When FeSi-type ReSi is calculated with r2SCAN, the mean atomic volume is 13.6 Å3/atom. When ReSi (P213) is measured, the volume is 13.61 Å³/atom (diffraction).
We ran r²SCAN+rVV10 on Cu4HfTe4 [P-43m] and found that its mean atomic volume is 24.4 Å3/atom.
We ran r²SCAN+rVV10 on Zr2Ir [I4/mcm] and found that its mean atomic volume is 20.1 Å3/atom.
When Li3PdSi [P63/mmc] is calculated with r2SCAN, the mean atomic volume is 15.0 Å3/atom.
When CsAgBi3 [I4mm] is calculated with r2SCAN, the mean atomic volume is 35.5 Å3/atom.
We ran HSE06 on Li5CdO3 [P2/m] and found that its mean atomic volume is 10.6 Å3/atom.
We ran PBEsol on LiRh2Sn [Fm-3m] and found that its mean atomic volume is 14.3 Å3/atom.
When Na2AuP [Cmcm] is calculated with r2SCAN, the mean atomic volume is 21.6 Å3/atom.
We ran r2SCAN on BaNH [R3m] and found that its mean atomic volume is 17.3 Å3/atom.
When HfIr [P4/mmm] is calculated with r2SCAN, the mean atomic volume is 17.3 Å3/atom.
When Sc2NCl2 [R-3m] is calculated with r²SCAN+rVV10, the mean atomic volume is 17.0 Å3/atom.
When PbZrSn5F16 [Cc] is calculated with r²SCAN+rVV10, the mean atomic volume is 16.9 Å3/atom.
When RbSn2F5 [I4/mmm] is calculated with r²SCAN+rVV10, the mean atomic volume is 17.1 Å3/atom.
We ran r2SCAN on RbBaAlF6 [F-43m] and found that its mean atomic volume is 15.1 Å3/atom.
We ran r²SCAN+rVV10 on CsPb2F5 [I4/mmm] and found that its mean atomic volume is 18.6 Å3/atom.
When CsAu3Se2 [P-3m1] is calculated with r²SCAN+rVV10, the mean atomic volume is 29.3 Å3/atom. In the lab, it shows a volume of 29.64 Å³/atom (diffraction).
We ran HSE06 on wurtzite-stannite Cu2HgSiS4 and found that its mean atomic volume is 19.6 Å3/atom.
When KPtAg [Imma] is calculated with r2SCAN, the mean atomic volume is 21.1 Å3/atom.
We ran r²SCAN+rVV10 on Na4Tl15Te20 [C2] and found that its mean atomic volume is 32.6 Å3/atom.
We ran vdW-DF3-opt2 on Cd2PtTe2Br4 [P-3m1] and found that its mean atomic volume is 28.3 Å3/atom.
When chalcopyrite LiGaTe2 [I-42d] is calculated with r²SCAN+rVV10, the mean atomic volume is 29.5 Å3/atom.
We ran r2SCAN on Li2TiF6 [P-31m] and found that its mean atomic volume is 10.1 Å3/atom. Experimentally, Li2TiF6 (P42/mnm) has a volume of 10.64 Å³/atom (diffraction).
When TbAs [Fm-3m] is calculated with r²SCAN+rVV10, the mean atomic volume is 24.5 Å3/atom. Experiment gives it a volume of 24.73 Å³/atom (diffraction).
We ran r²SCAN+D4 on W2O5Cl2 [Fmm2] and found that its mean atomic volume is 17.8 Å3/atom.
When BaCa2F6 [Immm] is calculated with HSE06, the mean atomic volume is 15.7 Å3/atom.
We ran r2SCAN on Li4Rh [I4/mmm] and found that its mean atomic volume is 14.3 Å3/atom.
We ran r2SCAN on SrCo4Si2P10 [Pnnm] and found that its mean atomic volume is 14.1 Å3/atom.
When KNaCl2 [I4_1/amd] is calculated with r²SCAN+rVV10, the mean atomic volume is 26.2 Å3/atom.
We ran r2SCAN on TlAsTe2 [P2/c] and found that its mean atomic volume is 32.0 Å3/atom.
When YCuS2 [Pnma] is calculated with r2SCAN, the mean atomic volume is 20.7 Å3/atom. Experimentally, YCuS2 (Pnma) has a volume of 21.06 Å³/atom (diffraction).
We ran r2SCAN on BaSn [Pm-3m] and found that its mean atomic volume is 38.2 Å3/atom. Experimentally, BaSn (Cmcm) has a volume of 38.53 Å³/atom (diffraction).
We ran r2SCAN on BaZrTeO6 [P312] and found that its mean atomic volume is 16.2 Å3/atom.